First-principles data

rhombohedral molybdenum disulfide, at a pressure of 4 GPa by DD-RSH-CAM => calculated direct band gap 2.247 eV
body-centered cubic tungsten, uniaxial strain ε = +2.25% along [110] by GGA-PBEsol => volume per atom 15.8 Å3/atom [observed: unstrained W (Im-3m): volume = 15.85 Å³/atom (diffraction)]
PtCu5 in P4/mmm by r²SCAN => basal-plane ρ$_e$-ph at 300 K 3.449 μΩ-cm, ρ$_{ph}$(300 K) along c 3.306 μΩ-cm, electron-phonon coupling constant λ 0.163, electron mean free path at 300 K 26.75 nm
CsAcSe$_2$ in P6$_3$/mmc, ε$_{biax}$ = +1.6% in the (11$\bar{2}$0) plane by MACE-MPA-0 (machine-learned potential) => energy difference ΔE with respect to the unstrained lattice 3.272 meV atom⁻¹, avg. in-plane stress (+ = tension) 0.819 GPa
Pt3HgO6 in Cmmm by r²SCAN => lowest optical phonon frequency at Γ (imaginary shown as negative) 71.69 1/cm, lattice thermal conductivity (κ$_{xx}$ + κ$_{yy}$ + κ$_{zz}$)/3 at 300 K 32.17 W m-1 K-1, direction-averaged lattice contribution to the thermal conductivity at 300 K with every element isotopically pure 32.66 W m-1 K-1
SrYZn in I4/mmm by GGA-PBEsol => resistivity–mean free path product in the basal plane 13.86 10⁻¹⁶ Ω m², ρ × λ parallel to the c axis 55.36 10⁻¹⁶ Ω m², Poisson's ratio (Hill) 0.320, polycrystalline longitudinal elastic wave velocity v$_l$ 3.324 km/s, speed of sound (shear waves, polycrystal) 1.710 km/s, elastic Debye temperature θ$_D$ 182.1 K
Fr$_2$NbSeCl$_5$ in I4mm by HSE => calculated energy gap 2.67 eV
Au5AgGa in P4/mmm by GGA-PBEsol => B$_0$ 140 GPa
SrPtGe$_3$ in I4mm by r²SCAN => volume per atom 20.6 Å3/atom
wurtzite magnesium telluride in P6$_3$mc, ε$_{biax}$ = +1.5% in the (0001) plane by HSE12s => volume per atom 34.1 Å3/atom [observed: unstrained MgTe (P63mc): volume = 32.42 Å³/atom (diffraction)]
Nb2RuCo in P4/mmm by HISS => calculated energy gap 0.00 eV
SrAg$_2$Se$_2$ in P$\bar{3}$m1, lattice parameters set to SrAg$_2$S$_2$ values by HSE => calculated energy gap 1.62 eV
Zr5In3 in Cmmm by PET-OMat-S (machine-learned potential) (remark: without LO-TO splitting) => maximum zone-center phonon frequency (no LO-TO splitting) 184 1/cm
VWTaRu in F$\bar{4}$3m by OFR2 (remark: doubtful) => mean Fermi speed 3.026 10⁵ m/s
BaLa$_2$HfO$_6$ in R3 by r²SCAN => volume per atom 16.9 Å3/atom
Zr$_2$NiSi$_2$ in Immm by HSE => calculated energy gap 0.00 eV